| crystal | space group | method | calculated energy gap [eV] | experiment |
|---|---|---|---|---|
| In$_4$Te$_3$ | #58 | PBE0 | 1.22 | band gap 0.48 eV |
| ZnAl2O4 spinel | Fd-3m | HSE06+D3 | 6.17 | - |